- MoB4 [Immm]: hybrid DFT (HSE06) electronic DOS in a window of about ±0.2 eV centered on the Fermi energy 0.060 states/eV per atom, shear modulus (VRH average) 265.7 GPa, modulus of elasticity (Hill average) 615.3 GPa, Hill-averaged Poisson ratio 0.158, longitudinal wave velocity of the polycrystalline aggregate 10.88 km/s, speed of sound (shear waves, polycrystal) 6.939 km/s
- RuRhNiCo [Cmm2]: hybrid DFT (HSE06) (remark: doubtful: the cell isn't fully relaxed) electronic DOS in a window of about ±0.2 eV centered on the Fermi energy 0.515 states/eV per atom, spin polarization ratio near the Fermi energy -43.33 %, maximum local spin moment 2.298 μ_B
- WSe2 [P-3m1], at 8 GPa: DFT (r2SCAN) electronic DOS in a window of about ±0.2 eV centered on the Fermi energy 0.382 states/eV per atom, mean Fermi velocity ⟨v_F⟩ 4.695 10⁵ m/s
- V2Pt3Zn [P4/mmm]: DFT (r2SCAN) electronic DOS in a window of about ±0.2 eV centered on the Fermi energy 0.560 states/eV per atom
- UNiSb2 [P4/nmm]: HISS (remark: not the ground state) electronic DOS in a window of about ±0.2 eV centered on the Fermi energy 0.298 states/eV per atom, spin polarization ratio near the Fermi energy 6.91 %, maximum local spin moment 1.931 μ_B
- TaVPd4Ni2 [C222]: DFT (PBEsol) electronic DOS in a window of about ±0.2 eV centered on the Fermi energy 0.548 states/eV per atom, spin polarization ratio near the Fermi energy 15.44 %, maximum local spin moment 0.527 μ_B
- YCuSi [P4/nmm], at 1.5 GPa: hybrid DFT (HSE06) electronic DOS in a window of about ±0.2 eV centered on the Fermi energy 0.248 states/eV per atom
- Zr2PbP [P63/mmc]: DFT-LDA electronic DOS in a window of about ±0.2 eV centered on the Fermi energy 0.732 states/eV per atom
- ScHfAu4Si2 [Amm2]: DFT (PBEsol) electronic DOS in a window of about ±0.2 eV centered on the Fermi energy 0.311 states/eV per atom
- Ba3Ge2Si2 [Immm]: mBEEF electronic DOS in a window of about ±0.2 eV centered on the Fermi energy 0.435 states/eV per atom
- TmMn2Ge2 [I4/mmm], -3% biaxial strain in the (110) plane: hybrid DFT (HSE06) electronic DOS in a window of about ±0.2 eV centered on the Fermi energy 0.306 states/eV per atom, spin polarization ratio near the Fermi energy -8.43 %, maximum local spin moment 3.452 μ_B; vs expt.: unstrained TmMn2Ge2 (I4/mmm): ordered moment = 6.63 μB (polycrystal, for Tm, 2 K, neutron powder diffraction)
- Nb2CSe2 [R-3m]: vdW-DF3-opt1 electronic DOS in a window of about ±0.2 eV centered on the Fermi energy 0.228 states/eV per atom
- BaNa6P [R-3m]: LAK electronic DOS in a window of about ±0.2 eV centered on the Fermi energy 0.471 states/eV per atom
- Sn2Te [Cmcm]: DFT (r2SCAN) electronic DOS in a window of about ±0.2 eV centered on the Fermi energy 0.100 states/eV per atom
- La6GePb2 [Amm2]: DFT (r2SCAN) electronic DOS in a window of about ±0.2 eV centered on the Fermi energy 0.800 states/eV per atom
- CrPb2 [P6222]: DFT (r2SCAN) electronic DOS in a window of about ±0.2 eV centered on the Fermi energy 0.532 states/eV per atom, spin polarization ratio near the Fermi energy 11.86 %, maximum local spin moment 4.185 μ_B
- BaHgSi [P6_3/mmc]: DFT (PBEsol) electronic DOS in a window of about ±0.2 eV centered on the Fermi energy 0.307 states/eV per atom, shear modulus (VRH average) 29.62 GPa, modulus of elasticity (Hill average) 73.91 GPa, stiffness matrix element C11 103.4 GPa, stiffness matrix element C12 31.27 GPa, stiffness matrix element C13 30.13 GPa
- Mo3C2 [Cmcm]: DFT (PBEsol) electronic DOS in a window of about ±0.2 eV centered on the Fermi energy 0.416 states/eV per atom
- Ti2Fe [I4/mmm], +1.5% biaxial strain in the (110) plane: DFT (r2SCAN) electronic DOS in a window of about ±0.2 eV centered on the Fermi energy 1.098 states/eV per atom, mean Fermi velocity ⟨v_F⟩ 2.546 10⁵ m/s, strain energy E_s 3.778 meV atom⁻¹, average in-plane normal stress (+ tensile, − compressive) 3.275 GPa
- Si3Ge6C [R3m], -2% uniaxial strain along [0001]: GFN1-xTB (tight binding) electronic DOS in a window of about ±0.2 eV centered on the Fermi energy 0.117 states/eV per atom
- MnFe2Co4Pt2 [P3m1], +2% biaxial strain in the (0001) plane: DFT (r2SCAN) electronic DOS in a window of about ±0.2 eV centered on the Fermi energy 0.729 states/eV per atom, spin polarization ratio near the Fermi energy -55.47 %, maximum local spin moment 3.349 μ_B
- NbMoTe4, two-dimensional structure: DFT (PBEsol) electronic DOS in a window of about ±0.2 eV centered on the Fermi energy 0.339 states/eV per atom
- Fe3Pt2Co3 [P-4m2]: DFT (r2SCAN) electronic DOS in a window of about ±0.2 eV centered on the Fermi energy 0.658 states/eV per atom, spin polarization ratio near the Fermi energy -61.52 %, maximum local spin moment 3.151 μ_B
- CoPdNi4 [C2/m], +3% uniaxial strain along [100], other dimensions held: hybrid DFT (HSE06) (remark: doubtful: the cells may be in different spin or electronic states, so their differences needn't come from the stated change) electronic DOS in a window of about ±0.2 eV centered on the Fermi energy 0.232 states/eV per atom, spin polarization ratio near the Fermi energy -7.15 %, maximum local spin moment 2.136 μ_B
- CaNiN (calcium nickel nitride) [P4_2/mmc]: DFT-LDA electronic DOS in a window of about ±0.2 eV centered on the Fermi energy 0.439 states/eV per atom, shear modulus (VRH average) 62.94 GPa, modulus of elasticity (Hill average) 162.4 GPa, stiffness matrix element C11 363.3 GPa, stiffness matrix element C12 57.76 GPa, stiffness matrix element C13 61.42 GPa
- Fe4Ir2GaSi [P-4m2]: MVS electronic DOS in a window of about ±0.2 eV centered on the Fermi energy 0.601 states/eV per atom, spin polarization ratio near the Fermi energy -40.96 %, maximum local spin moment 3.030 μ_B
- HfTiNi4Si4 [Cmmm]: DFT (r2SCAN) electronic DOS in a window of about ±0.2 eV centered on the Fermi energy 0.660 states/eV per atom
- Ti4W5 [P-3m1], +1% biaxial strain in the (10-10) plane: HSE03 electronic DOS in a window of about ±0.2 eV centered on the Fermi energy 1.017 states/eV per atom, strain energy E_s 3.087 meV atom⁻¹, average in-plane normal stress (+ tensile, − compressive) 2.972 GPa
- L12 TiCo3, +0.75% uniaxial strain along [111]: TASK (remark: doubtful) electronic DOS in a window of about ±0.2 eV centered on the Fermi energy 0.789 states/eV per atom, mean Fermi velocity ⟨v_F⟩ 2.922 10⁵ m/s, spin polarization ratio near the Fermi energy -91.28 %, maximum local spin moment 1.287 μ_B
- V6CrRu [Cmmm], at 5 GPa: r2SCAN-L electronic DOS in a window of about ±0.2 eV centered on the Fermi energy 1.102 states/eV per atom
- Pt5Ge [C2/m]: DFT (r2SCAN) electronic DOS in a window of about ±0.2 eV centered on the Fermi energy 0.632 states/eV per atom
- Sr2RhZnN [P4/mmm]: hybrid DFT (HSE06) electronic DOS in a window of about ±0.2 eV centered on the Fermi energy 0.247 states/eV per atom